Computed values

## 3R-gallium selenide, freestanding sheet, number of layers: 3
PBE0@PBE results
theoretical smallest direct gap: 2.598 eV
experiment: GaSe (R3m): band gap = 2.3 eV (film, doped, 3 layers, 77 K, Scanning tunnelling spectroscopy)